Calculated properties

formula, space group, case, theory, remark, result, expt.
Ta3AlC2 MAX phase, -, "substitutional germanium on the carbon site, 1 of 16 replaced", PET-OMat-S (machine-learned potential), -, substitution energy 4.71 eV, -
La6BiSb3Te2, "P-1, no. 2", "substitutional barium on the lanthanum site (next to 1 Bi, 3 Sb and 2 Te), 1 of 18 replaced", GGA-PBEsol, -, density of states within about 0.4 eV of the Fermi level 0.364 states/eV per atom, -
(001)-oriented Ti2MoC3 surface, "Pnma, no. 62", 4.6-Å-thick slab, HSE, -, work function 4.20 eV, -
Ti2GaN, R3m, -, GGA-PBEsol, -, volume 12.7 Å³/atom, -
V3S2, I4/mmm, "sheet, 1 layer", MS-B86bl, -, work function 4.16 eV, -
hexagonal dicobalt phosphide, -, "substitutional zinc on the cobalt site (4-fold site), 1 of 18 replaced", GGA-PBEsol, -, density of states within about 0.4 eV of the Fermi level 0.885 states/eV per atom; spin polarisation near the Fermi level -34.30 %; net spin moment of the cell 5.867 μB; largest spin moment on one atom 1.047 μB, -
W2S3Te, "P2/m, no. 10", "2D form, 2 layers thick", rev-vdW-DF2, -, electron affinity 4.43 eV, -
SiGe, "Pmm2, no. 25", "substitutional cobalt on the silicon site (site 3 of 5), 1 of 16 replaced", r2SCAN+rVV10, -, computed gap between filled and empty levels 0.000 eV, -
Ge8SeS3Te4, -, sheet, GGA-PBEsol, doubtful, ionization energy 4.25 eV, -
(101)-oriented EuFe2P2 surface, "I4/mmm, no. 139", 3.5-Å-thick slab, PBEsol+U+SOC, -, "density of states within about 0.2 eV of the Fermi level 0.952 states/eV per atom; largest spin moment on one atom 6.671 μB; largest orbital moment on one atom, in size 0.087 μB", -
In2CS, "P-4m2, no. 115", -, r²SCAN, -, bulk modulus 87 GPa, -
Ga2SiSe, "I-42d, no. 122", -, MS-PBEl, doubtful, mean electron mass 0.09 m_e, -
TlIn4I5, "C2/m, no. 12", "neutral indium vacancy defect (site 2 of 2), supercell of 30 atoms", HLE17, -, computed widest gap near the Fermi level 2.283 eV; computed gap between filled and empty levels 0.000 eV, -
RhNiCu2, I-4m2, "(100) surface, 3.6 Å film", HSE, -, computed band gap 0.00 eV, -
TaTi2SiC4, "P3m1, no. 156", "substitutional nitrogen on the carbon site (next to 3 Si and 1 Ta), 1 of 16 replaced", r2SCAN+rVV10, -, density of states within about 0.4 eV of the Fermi level 0.215 states/eV per atom, -
L12 MnNi3, "Pm-3m, no. 221", "substitutional zinc on the manganese site, 1 of 8 replaced", GGA-PBEsol, -, substitution energy -0.23 eV, -
(110)-oriented rock-salt indium arsenide surface, -, 8.0-Å-thick slab, HSE, doubtful: it includes the strain energy of another functional's geometry, surface energy 0.50 J/m2, "InAs (F-43m): surface energy = 0.43 J/m² (single crystal, (110) face, indentation)"
Ba4Ag2Ga, "R-3m, no. 166", -, rev-vdW-DF2, -, density of states within about 0.4 eV of the Fermi level 0.831 states/eV per atom, -
Mn2Fe4CoPd5, "Pmm2, no. 25", -, r²SCAN, not the ground state, volume 13.8 Å³/atom, -
β-PdCu, -, "substitutional silicon on the copper site, 1 of 16 replaced", GGA-PBEsol, -, density of states within about 0.4 eV of the Fermi level 0.642 states/eV per atom, -
(11-20)-oriented La2Ni2GeSi surface, "P-6m2, no. 187", 8.1-Å-thick slab, BEEF-vdW, -, computed band gap 0.00 eV, -
4H-AgI, P63mc, "sheet, 1 layer", HSE06+D3, -, computed band gap 3.16 eV, bulk AgI (phase not stated): band gap = 2.8 eV (direct)
Ga2SeS, "R3m, no. 160", "2D form, 1L nanosheet", r2SCAN+D3(BJ), -, hole mass (harmonic mean over directions) 3.128 m_e, -
Ru5PdGa6, Immm, -, r²SCAN, -, lattice constant a 4.246 Å; lattice constant b 6.024 Å; lattice constant c 12.75 Å; density 10.49 g/cm³; mean distance to the nearest neighbour 2.568 Å; shortest distance between two atoms 2.559 Å, -
AlBAs2, R3m, "neutral As-on-Al antisite (site 2 of 2), 72-atom cell", HSE12s+SOC, -, computed widest gap near the Fermi level 0.943 eV; computed gap between filled and empty levels 0.943 eV, -
Zr2V3Ir, "R-3m, no. 166", "substitutional platinum on the iridium site, 25% Pt substitution", GGA-PBEsol, "doubtful: the average over energy may be far from the value at the Fermi level itself, and can even change the other way", density of states within about 0.4 eV of the Fermi level 0.916 states/eV per atom, -
Mg4La5Al, "P4/mmm, no. 123", "neutral magnesium antisite on the aluminum site, 40-atom supercell, referenced to the pure elements", HSE, doubtful: it includes the strain energy of another functional's geometry, defect formation energy 0.47 eV, -
Y4Ir7Ge6, "Im-3m, no. 229", "neutral iridium antisite on the yttrium site, 34-atom supercell, referenced to the pure elements", GGA-PBEsol, -, defect formation energy 4.26 eV, -
cubic potassium niobate, -, -, SCAN+rVV10, -, volume 12.7 Å³/atom, KNbO3 (P4mm): volume = 12.98 Å³/atom (diffraction)
InSnSb, P3m1, "(11-20) surface, 8.6 Å film", r2SCAN+SOC, -, work function 4.24 eV, -
V3W5, P4/mmm, "(110) surface, 10.9 Å film", HISS, -, density of states within about 0.2 eV of the Fermi level 0.556 states/eV per atom, -
(001)-oriented Ba8AuIn2 surface, "C2/m, no. 12", 7.6-Å-thick slab, r²SCAN, -, density of states within about 0.2 eV of the Fermi level 1.117 states/eV per atom, -